DFT results

Mg<sub>5</sub>SSe<sub>4</sub>(010) (space group No. 71) (thickness t = 5.4 Å) was studied in sX-LDA, where its ionization energy equals 6.06 eV. VSrBaO<sub>4</sub> (space group No. 63) was studied in DFT (r2SCAN), where its energy of formation equals -3.02 eV/atom. Within r2SCAN+rVV10, TaWMo2Se8 (space group P-6m2) is found to have a density of states within about 0.4 eV of the Fermi level of 0.201 states/eV per atom. Within hybrid DFT (HSE06), Cu<sub>2</sub>SiS<sub>3</sub> (space group No. 44) is found to have a volume of 17.8 Å³/atom. A neutral Mg vacancy (VMg) in Al<sub>2</sub>Zn<sub>2</sub>MgBa (space group No. 164) (periodic cell with 24 atoms) was studied in r2SCAN+D3(BJ)+SOC, where its density of states within about 0.4 eV of the Fermi level equals 0.425 states/eV per atom. A 2D sheet of RhClI<sub>2</sub> (space group No. 12) (1L nanosheet) was studied in HSE06+D3, where its electron affinity equals 4.09 eV. Within DFT (r2SCAN), RuTaO<sub>4</sub>(110) (space group No. 109) (thickness t = 7.2 Å) is found to have a density of states within about 0.2 eV of the Fermi level of 0.307 states/eV per atom, a spin polarisation near the Fermi level of -97.68 % and a largest spin moment on one atom of 0.758 μB. A neutral Ti vacancy (Vac<sub>Ti</sub>) (6-fold site) in VTi<sub>10</sub>Sb<sub>5</sub> (space group No. 5) (periodic cell with 32 atoms) was studied in DFT (r2SCAN), where its density of states within about 0.4 eV of the Fermi level equals 0.908 states/eV per atom. Within DFT (r2SCAN), ZnRh<sub>3</sub>Cr<sub>2</sub>(110) (space group No. 123) (thickness t = 4.2 Å) is found to have a net moment of 0.98 μB/atom. In experiments on UAg2Tl2Se4 (C2/m), a = 14.492, b = 4.23, c = 9.475 Å (100 K, X-ray diffraction, on the paper's own axes). Within DFT (PBEsol), UAg2Tl2Se4 (space group C2/m) is found to have a lattice constant a of 14.56 Å, a lattice constant b of 4.171 Å, a lattice constant c of 9.369 Å, a density of 8.729 g/cm³, a mean distance to the nearest neighbour of 2.764 Å and a β of the conventional cell of 128.0 °. PdRu<sub>4</sub>Si<sub>5</sub> (space group No. 123) was studied in DFT (LDA) (remark: doubtful: it includes the strain energy of another functional's geometry), where its energy of formation equals -0.59 eV/atom. Within HSE12, MnSrTeO<sub>6</sub>(11-20) (space group No. 149) (thickness t = 5.1 Å) is found to have a net moment of 0.33 μB/atom. PdRuTi<sub>4</sub>(101) (space group No. 123) (thickness t = 5.8 Å) was studied in WC, where its work function equals 2.87 eV. Pt incorporated on the Ru sublattice (PtRu) in Ni<sub>2</sub>RuW (space group No. 123) (on 1 of 8 sublattice sites) was studied in optB88-vdW, where its density of states within about 0.4 eV of the Fermi level equals 0.813 states/eV per atom. A neutral In-on-Al antisite in Ba2In7Al (space group P-4m2) (40-atom cell, from the pure elements) was studied in hybrid DFT (HSE06) (remark: doubtful: it includes the strain energy of another functional's geometry), where its defect formation energy equals -0.38 eV. Within hybrid DFT (HSE06), the (100) surface of Ba2Ag2CoO2Se2 (space group I4/mmm) (6.0 Å film) is found to have an ionization energy of 3.53 eV. Within BLYP+U, ZnCu<sub>2</sub>Br<sub>4</sub> (space group No. 111) is found to have a volume of 28.8 Å³/atom. VTi<sub>3</sub>C<sub>2</sub>Sb<sub>2</sub>(11-20) (space group No. 156) (thickness t = 8.0 Å) was studied in r2SCAN+SOC, where its density of states within about 0.2 eV of the Fermi level equals 0.477 states/eV per atom. PtFeTiLi(110) (space group No. 216) (thickness t = 8.3 Å) was studied in r2SCAN+rVV10 (remark: doubtful), where its work function equals 3.71 eV. GaInNi<sub>6</sub>N (space group No. 216) was studied in DFT (PBEsol), where its calculated band gap equals 0.00 eV. Pd incorporated on the Cu sublattice (PdCu) in Al<sub>3</sub>CuNb<sub>2</sub> (space group No. 194) (16.7% Pd substitution) was studied in HISS, where its density of states within about 0.4 eV of the Fermi level equals 0.215 states/eV per atom. Within r2SCAN-L, GaZr<sub>2</sub>(10-10) (space group No. 194) (thickness t = 4.2 Å) is found to have a density of states within about 0.2 eV of the Fermi level of 1.657 states/eV per atom. Al<sub>5</sub>Co<sub>6</sub>Ti(010) (space group No. 65) (thickness t = 18.1 Å) was studied in DFT (r2SCAN), where its density of states within about 0.2 eV of the Fermi level equals 0.536 states/eV per atom. Within GAM, a neutral Ba vacancy (VBa) in infinite-layer barium cuprate (32 atoms per supercell, pure elements as reference) (remark: doubtful: it includes the strain energy of another functional's geometry) is found to have a defect formation energy of 6.06 eV. Within optB88-vdW, Sb incorporated on the S sublattice (SbS) in zinc-blende mercury(II) sulfide (on 1 of 16 sublattice sites) (remark: doubtful: it includes the strain energy of another functional's geometry) is found to have a substitution energy of 1.58 eV. Within r2SCAN-L, a neutral Sr-on-La antisite (SrLa) (site 3 of 3) in Au<sub>4</sub>La<sub>3</sub>Sr (space group No. 123) (periodic cell with 32 atoms) is found to have a density of states within about 0.4 eV of the Fermi level of 0.793 states/eV per atom. WTa<sub>5</sub> (space group No. 65) was studied in DFT (PBEsol), where its volume equals 17.3 Å³/atom. Within DFT (r2SCAN), a neutral Sn vacancy (VSn) in Sn<sub>2</sub>HfSiO<sub>8</sub> (space group No. 71) (periodic cell with 24 atoms) is found to have a mean outward shift of the defect site's first shell of neighbours of 0.172 Å and a largest shift of a host atom of 0.287 Å. Within DFT (LDA), the (110) surface of RhCoZnAl (space group F-43m) (8.2 Å film) (remark: doubtful) is found to have a spin polarisation near the Fermi level of -45.90 %. A (001)-oriented slab of Al<sub>12</sub>Cr (around 8 Å in thickness) was studied in DFT (PBEsol), where its spin polarisation near the Fermi level equals -18.37 % and its largest spin moment on one atom equals 0.828 μB. A (10-11)-oriented slab of strontium monoxide (around 15 Å in thickness) was studied in DFT (PBEsol), where its ionization energy equals 4.48 eV. Pb incorporated on the Bi sublattice (PbBi) in BiCu<sub>2</sub>TlCl<sub>6</sub> (space group No. 148) (on 1 of 4 sublattice sites) was studied in DFT (r2SCAN), where its substitution energy equals -0.32 eV.